Simulation summary

| compound | symmetry | case | theory | remark | top optical phonon [cm-1] | experimental value |
|---|---|---|---|---|---|---|
| ZnPb3STe3 | R3m | at the lattice parameters of Hg3ZnSTe3 | r²SCAN | without LO-TO splitting | 361 | - |
| Al5NbTaTi | P4/mmm | - | HSE06 | without LO-TO splitting | 333 | - |
| ZnAgIn | P-6m2 | - | HSE06 | without LO-TO splitting | 161 | - |
| ZrLaBa2O6 | C2/m | under 12 GPa pressure | PET-MAD-S 1.6 (machine-learned potential) | without LO-TO splitting | 721 | - |
| Sn3PtBa | I4mm | - | r²SCAN | without LO-TO splitting | 167 | - |
| Ca3BN3 | P4/mmm | - | PBEsol | without LO-TO splitting | 1695 | - |
| Ru2CaP2 | I4/mmm | at the lattice parameters of YbRu2P2 | PET-OMat-S (machine-learned potential) | without LO-TO splitting | 420 | - |
| NiAu2Zn | Pmmm | - | HSE06 | without LO-TO splitting | 203 | - |
| GeSn2 | P3m1 | - | r²SCAN | without LO-TO splitting | 225 | - |
| Co2CaSi2N | I4/mmm | - | r²SCAN | without LO-TO splitting | 970 | - |
| KRb3Ag4Se4 | I4mm | +5.4% shear strain between [001] and [110] | HSE06 | without LO-TO splitting | 138 | - |
| CdLiRbF6 | P312 | - | HISS | doubtful: the run may have ended in a false, metastable or unconverged electronic or spin state; without LO-TO splitting | 476 | - |
| Al2SnS | I-42d | - | PET-MAD-S 1.6 (machine-learned potential) | without LO-TO splitting | 368 | - |
| ReO3-type ZrCaF6 | - | - | HSE06 | without LO-TO splitting | 629 | highest zone-centre phonon = 637 cm⁻¹ (powder, 295 K, micro-Raman) |
| Fe2Si | P-3m1 | +2.25% [0001]/[11-20] shear strain | PBEsol | without LO-TO splitting | 379 | - |
| AgCaSb | P6_3mc | - | LDA | without LO-TO splitting | 224 | - |